First-principles data

Within PBE, Ba2GeSe4 (space group P2_1/m, no. 11) is found to have a volume of 31.9 Å³ per atom. In the lab, it shows a volume of 30.72 Å³/atom (diffraction).